Computed values

Formula, Symmetry, System, Method, Atomic volume [A^3/atom], lab value
W3MoS8, P-6m2, -4.5% biaxial strain in the (0001) plane, PET-MAD-S 1.6+D3(BJ) (machine-learned potential), 16.7, -
PtNiGeSi, P4mm, -, GGA-PBEsol, 13.7, -
ScGe2SbTe5, P3m1, -1.6% uniaxial strain along [1-100], rev-vdW-DF2, 28.9, -
LiFeP2O7, P21, no spin, GGA-PBE, 11.4, LiFeP2O7 (P21): volume 11.60 Å³/atom (diffraction)